bcc niobium (ε_[001] = -2%, uniaxial) was studied in GFN1-xTB (tight binding), where its V/N equals 19.0 Å^3/atom. Experiment gives unstrained Nb (Im-3m) a volume of 17.98 Å³/atom (diffraction).